compound & space group & method & calculated band gap [eV] & lab value \\
\hline
Ti2WO7 & P2/c & r2SCAN+rVV10 & 2.37 & - \\
Cl$_{2}$P$_{5}$S$_{32}$Sc$_{3}$Si$_{3}$Zr$_{5}$ & P1, no. 1 & HSE06 & 2.71 & - \\
PdS$_{4}$V$_{2}$ & C2/m, no. 12 & r²SCAN & 0.00 & - \\
BiO$_{4}$Os & P2$_{1}$/c, no. 14 & HSE06 & 1.92 & - \\
BaP$_{2}$Pt$_{3}$Zn$_{2}$ & P$\bar{3}$m1, no. 164 & HSE06 & 0.00 & - \\
pure-silica chabazite (SiO2) & R-3m & HSE06 & 7.55 & SiO2 (P3221): optical gap 8.5 eV (the onset of absorption, not the exciton's peak, at 80 K, by optical absorption, on a single crystal) \\
FMnMoNaO$_{4}$ & C2/c, no. 15 & HSE06 & 3.24 & - \\
Fe2W2O9 & P21/m & HSE06 & 2.95 & - \\
YbCrSb & P4/nmm & HSE06 & 0.00 & - \\
CsCuHfS$_{3}$ & Pnma, no. 62 & HSE06 & 1.51 & CsCuHfS3 (Cmcm): band gap 1.7 eV (powder, diffuse reflectance) \\
Be$_{3}$Mo$_{4}$N$_{8}$Zn & R3m, no. 160 & r²SCAN & 1.05 & - \\
NiPd$_{5}$ & P$\bar{6}$m2, no. 187 & r²SCAN & 0.00 & - \\
AuLaS & Cmcm, no. 63 & r2SCAN+rVV10 & 0.00 & - \\
K2SnTe3 & Cmce & an optimally tuned hybrid with spin-orbit coupling & 1.99 & - \\
Ca2(C2O4)(O2) & C2/m & DD-r2SCANH & 5.78 & - \\
ScGaO2 & Cmcm & r²SCAN & 0.00 & - \\
AsSe2 & C2 & G0W0 with spin-orbit coupling & 1.71 & - \\
BeMnSiO4(OH) & P21/c & HSE06 & 3.84 & - \\
TiCr3Al2 & P-3m1 & r²SCAN & 0.00 & - \\
BrF & P2$_{1}$2$_{1}$2$_{1}$, no. 19 & HSE06 & 3.42 & - \\
Ga$_{3}$MoZr & Cmme, no. 67 & r²SCAN & 0.00 & - \\
Al12W5O33 & C2/m & HSE06 & 1.85 & - \\
B$_{2}$C$_{5}$LiN & Pnma, no. 62 & HSE06 & 1.03 & - \\
Mg4InPSe4 & Pmc21 & r2SCAN+rVV10 & 1.52 & - \\